DFT results

Al$_{2}$GaInO$_{6}$ (space group R3), Ge substituting for In, 1 out of 4
functional: PBE
substitution energy: 1.54 eV

Hf$_{2}$S$_{3}$Se$_{5}$Zr$_{2}$, 2D form
functional: PBE
valence band maximum below the vacuum level: 5.64 eV

AlAsGa$_{2}$In$_{3}$N$_{5}$ (space group P3m1)
functional: PET-MAD-S 1.6 (machine-learned potential)
volume per atom: 15.0 Å3/atom

hexagonal gallium(II) sulfide, 2D form, thickness of 2 layers
functional: r2SCAN+D3(BJ)
valence band maximum below the vacuum level: 6.16 eV
lab value: GaS (P63/mmc): ionisation energy = 6.5 eV (ultraviolet photoemission in ultrahigh vacuum)